BaSrSnTiO₆ (space group #47); PBEsol; lattice parameter along the a axis 4.030 angstrom; unit-cell parameter b 5.669 angstrom; c 5.691 angstrom; crystal density 6.227 g/cm³; ⟨dNN⟩ 2.148 angstrom; minimum first-shell coordination distance d_min of Sr 2.822 angstrom
BaGaSnH (space group P3m1), on the lattice of SrGaSnH; HSE06; calculated band gap 0.98 eV
CuBiSbCl (space group #156), at 1 GPa; PBE+D3(BJ); volume strain εV -3.299 %
LaRh₂As₂ (space group #129), +1.5% biaxial strain in the (001) plane; LDA; density of electronic states g(E) within roughly 0.2 eV on either side of the Fermi level 0.765 states/eV per atom
nickel monoaluminide (space group #198); PBE; density of electronic states g(E) within roughly 0.2 eV on either side of the Fermi level 0.305 states/eV per atom
Hf2ZrSnO8 (space group R3m); r2SCAN (remark: doubtful: it includes the strain energy of another functional's geometry); formation energy from the elements -3.17 eV atom⁻¹
WSSe (space group #164), +1.5% shear strain between [1-100] and [11-20]; GFN1-xTB (tight binding); elastic strain energy 1.034 meV/atom; stress in shear 1.225 GPa
ScSbSeTe₂, nanosheet, +4% biaxial strain in its plane; LDA (remark: without LO-TO splitting); maximum zone-center phonon frequency (no LO-TO splitting) 234 cm-1
bcc elemental iron (space group #229), -2.4% uniaxial strain along [001]; PBEsol; density of electronic states g(E) within roughly 0.2 eV on either side of the Fermi level 0.952 states/eV per atom; average Fermi velocity 4.140 10⁵ m/s; spin polarisation of the electronic states near the Fermi level 44.12 %; maximum local spin moment 2.083 μ_B; elastic strain energy 4.615 meV/atom; uniaxial stress (tension positive) -5.487 GPa [observed: unstrained Fe (Im-3m): ordered moment = 2.18 μB (for Fe, spin moment, 3d plus 4s, neutron diffraction)]
Cu3Zn2O5 (space group R-3m); r2SCAN (remark: doubtful: it includes the strain energy of another functional's geometry); formation energy from the elements -0.92 eV atom⁻¹
WMo3Te8 (space group P-6m2), +3% uniaxial strain along [0001], other dimensions held; LDA; calculated band gap 0.74 eV
hafnium disulphide (space group #14); SevenNet-0 (machine-learned potential); bulk modulus B0 65 GPa [observed: HfS2 (P-3m1): bulk modulus = 31.9 GPa]
titania(B), +1.2% uniaxial strain along [001]; PBEsol; calculated direct band gap 2.897 eV [observed: unstrained TiO2 (anatase, I41/amd): smallest direct gap = 3.5 eV]
MgAg2 (space group Immm), -2.25% uniaxial strain along [001]; PBEsol; density of electronic states g(E) within roughly 0.2 eV on either side of the Fermi level 0.294 states/eV per atom; average Fermi velocity 12.40 10⁵ m/s; elastic strain energy 2.112 meV/atom; uniaxial stress (tension positive) -1.940 GPa
TiWCo₃Al₃ (space group #166); SCAN; net spin moment 0.58 μB per atom
Sr₂Fe₂OS₂F₂ (space group #139), +1% uniaxial strain along [100]; revTPSS; density of electronic states g(E) within roughly 0.2 eV on either side of the Fermi level 0.319 states/eV per atom; spin polarisation of the electronic states near the Fermi level -56.30 %; maximum local spin moment 3.469 μ_B [observed: unstrained Sr2Fe2OS2F2 (I4/mmm): ordered moment = 3.3 μB (for Fe, 12 K, neutron powder diffraction)]
Al4P2AsSb (space group Pmm2), +1% uniaxial strain along [010]; GFN1-xTB (tight binding); atomic volume 22.3 Å3/atom
TiSi₂O₆ (space group #21), -2.25% biaxial strain in the (100) plane, other dimensions held; PBEsol; hole conductivity effective mass (directional harmonic mean) 2.026 m_e; half-trace of the in-plane stress tensor (compression negative) -5.601 GPa
antiperovskite Mn3GaC (space group Pm-3m); r2SCAN+rVV10; calculated band gap 0.00 eV
α-Ti₃C₂Si, +1% uniaxial strain along [1-100]; LDA; density of electronic states g(E) within roughly 0.4 eV on either side of the Fermi level 0.315 states/eV per atom
Al₃PAs₂ (space group #44), -1% uniaxial strain along [010]; PBEsol; min. optical phonon freq. at Γ (imag. as negative) 91.26 cm-1; relative permittivity εr (electronic contribution, averaged over directions) 9.082; static refractive index n(0) averaged over directions 3.014
CsPbFBr2 (space group P4/mmm), -2.25% uniaxial strain along [110]; LDA; conduction-band effective mass 0.20 m_e
Sr₂RuPbO₆ (space group #87); PBE; formation energy from the elements -1.76 eV atom⁻¹
Tl₄Ga₄SSe₇ (space group #6); rev-vdW-DF2; minimum first-shell coordination distance d_min of S 2.612 angstrom; maximum first-shell S–neighbour separation r_max 2.612 angstrom